{"compound": "In₂Zn₂S₅", "space_group": "#164", "method": "PBE+D3(BJ)", "density [g/cm^3]": 4.965, "mean nearest-neighbor separation [Å]": 2.527, "lattice parameter a [Å]": 3.703, "unit-cell parameter c [Å]": 14.66, "average nearest-neighbor distance at the 3-coordinate In site [Å]": 2.497}
{"compound": "YSc6InN8", "space_group": "C2/m", "system": "+1.5% biaxial strain in the (001) plane", "method": "DFT-PBEsol", "maximum distance from Y to its first-shell neighbors [Å]": 2.377, "lattice strain perpendicular to the (001) planes [%]": -0.814}
{"compound": "PbSi₅C₅Sn", "space_group": "#8", "method": "DFT-PBEsol", "ΔH_f [eV atom⁻¹]": 0.49}
{"compound": "Bi₂MnP₂I₂", "space_group": "#166", "system": "biaxially strained by -1.5% in the (0001) plane", "method": "LDA (VWN)", "largest local magnetic moment (spin contribution) [μB]": 4.051}
{"compound": "Ga2CuSn", "space_group": "Pmm2", "method": "DFT (LDA)", "remark": "doubtful", "mean Fermi velocity ⟨v_F⟩ [10⁵ m/s]": 8.961}
{"compound": "omega-Zr", "method": "RPBE", "near-Fermi-level density of states (DOS, window half-width ≈ 0.2 eV) [states/eV per atom]": 0.956, "mean Fermi velocity ⟨v_F⟩ [10⁵ m/s]": 3.180}
{"compound": "ZnCd₂S₃", "space_group": "#119", "system": "+3% uniaxial strain parallel to [100]", "method": "DFT (r2SCAN)", "average volume per atom [Å³/atom]": 23.6}
{"compound": "PtPdSi2", "space_group": "Pmn21", "system": "+2.4% uniaxial strain along [100], other dimensions held", "method": "DFT-PBE", "near-Fermi-level density of states (DOS, window half-width ≈ 0.2 eV) [states/eV per atom]": 0.233}
{"compound": "ordered HgS₀.₅Se₀.₅", "space_group": "#156", "system": "+2% uniaxial strain parallel to [0001]", "method": "DFT-PBEsol", "strain-induced change in total energy [meV atom⁻¹]": 2.091, "σ_uniaxial (tensile > 0) [GPa]": 1.286}
{"compound": "Cd₅PbS₂Se₄", "space_group": "#8", "method": "MACE-MPA-0 (machine-learned potential)", "ΔH_f [eV atom⁻¹]": -0.58}
{"compound": "Ru₃ZrC", "space_group": "#221", "system": "at 2 GPa", "method": "DFT-PBE", "remark": "without LO-TO splitting", "highest Γ-point phonon frequency [cm⁻¹]": 538}
{"compound": "LiOH", "space_group": "#129", "system": "biaxially strained by -2% in the (001) plane", "method": "r2SCAN+D3(BJ)", "reciprocal of the direction-averaged inverse hole effective mass [mₑ]": 1.814, "strain-induced change in total energy [meV atom⁻¹]": 2.412, "mean in-plane stress σ_∥ (positive = tensile) [GPa]": -1.715}
{"compound": "HInO₂", "space_group": "#31", "method": "DFT-PBEsol", "lowest zone-center optical phonon frequency (negative if imaginary) [cm⁻¹]": 99.37, "orientationally averaged electronic relative permittivity ε_r,∞": 4.275, "n_∞ (orientational average)": 2.067}
{"compound": "Sn₃S₂Se₄", "space_group": "#164", "method": "RPBE", "remark": "doubtful: it includes the strain energy of another functional's geometry", "ΔH_f [eV atom⁻¹]": -0.23}
{"compound": "ordered Cs₀.₅Na₀.₅F", "space_group": "#123", "method": "DFT-PBEsol", "calculated bandgap [eV]": 3.96}
{"compound": "Nb₄Zr₂C₃N₃", "space_group": "#156", "method": "DFT (r2SCAN)", "calculated bandgap [eV]": 0.00}
{"compound": "CdPbI₄", "space_group": "#156", "method": "DFT (LDA)", "ΔH_f [eV atom⁻¹]": -0.95}
{"compound": "beta-Ge₃N₄", "method": "PET-OMAD-S+D3(BJ) (machine-learned potential)", "ΔH_f [eV atom⁻¹]": -0.27, "measured": "Ge3N4 (phase not stated): formation enthalpy -65.3 kJ/mol (298 K)"}
{"compound": "B2 NiMn", "space_group": "Pm-3m", "system": "at 4 GPa", "method": "revPBE", "density of states at the Fermi level [states/eV per atom]": 0.785, "mean Fermi velocity ⟨v_F⟩ [10⁵ m/s]": 3.494, "spin polarization near E_F [%]": -70.44, "largest local magnetic moment (spin contribution) [μB]": 3.364}
{"compound": "Nb2Se5", "space_group": "Cmmm", "method": "DFT-PBE", "ΔH_f [eV atom⁻¹]": -0.40}
{"compound": "TiHfSnBaO₆", "space_group": "#216", "method": "LAK", "conduction-band effective mass [mₑ]": 0.79}
{"compound": "NbTiS₄", "space_group": "#115", "method": "MACE-MPA-0 (machine-learned potential)", "remark": "without LO-TO splitting", "highest Γ-point phonon frequency [cm⁻¹]": 252}
{"compound": "NiGe", "space_group": "#198", "method": "DFT-PBE", "average volume per atom [Å³/atom]": 13.3, "measured": "NiGe (Pnma): volume 13.40 Å³/atom (diffraction)"}
{"compound": "K2Sn2Si2O7", "space_group": "P-3m1", "method": "SevenNet-0 (machine-learned potential)", "ΔH_f [eV atom⁻¹]": -2.25}
{"compound": "LiGePO5", "space_group": "Pnma", "method": "DFT (LDA)", "ΔH_f [eV atom⁻¹]": -2.38}
{"compound": "Al₂Ga₃InN₆", "space_group": "#8", "system": "uniaxial [010] strain of +2%, laterally clamped", "method": "DFT-PBE", "conduction-band effective mass [mₑ]": 0.17}
{"compound": "Ba2TiMoO6", "space_group": "P4/mmm", "method": "DFT-PBE", "near-Fermi-level density of states (DOS, window half-width ≈ 0.2 eV) [states/eV per atom]": 0.260}
{"compound": "NbTa₃N₄O₄", "space_group": "#8", "method": "rSCAN", "remark": "doubtful", "conduction-band effective mass [mₑ]": 1.68}
{"compound": "FeB-type PtY", "system": "-2.4% uniaxial strain parallel to [001]", "method": "DFT (r2SCAN)", "near-Fermi-level density of states (DOS, window half-width ≈ 0.2 eV) [states/eV per atom]": 0.550, "strain-induced change in total energy [meV atom⁻¹]": 4.038, "σ_uniaxial (tensile > 0) [GPa]": -2.343}
{"compound": "HfVSi4", "space_group": "Amm2", "method": "PET-OMAD-S (machine-learned potential)", "G_Hill [GPa]": 83.81, "modulus of elasticity (Hill average) [GPa]": 210.9}
{"compound": "2H-AlP", "method": "HSEsol", "calculated bandgap [eV]": 2.59, "measured": "AlP (phase not stated): band gap 2.5 eV (indirect, at low temperature)"}
{"compound": "ordered AlSb₀.₅As₀.₅", "space_group": "#160", "system": "biaxially strained by -2.4% in the (0001) plane", "method": "HSE06@PBE", "calculated bandgap [eV]": 1.08}